| formula | space group | functional | heat of formation [eV per atom] | observed |
|---|---|---|---|---|
| α-disodium tetraborate | P$\bar{1}$, #2 | B3LYP | -2.59 | formation enthalpy = -777.7 kcal/mol (298 K, crystalline) |
| tetragonal dimanganese boride | I4/mcm, #140 | DFT-PBEsol | -0.44 | formation enthalpy = -91.6 kJ/mol (tetragonal, 298 K) |
| BiVO2(SeO3)2 | P21/c | r2SCAN0 | -1.39 | - |
| Pd$_2$Ga | Pnma, #62 | HSE06+D3 | -0.84 | formation enthalpy = -193.2 kJ/mol (powder, direct synthesis calorimetry) |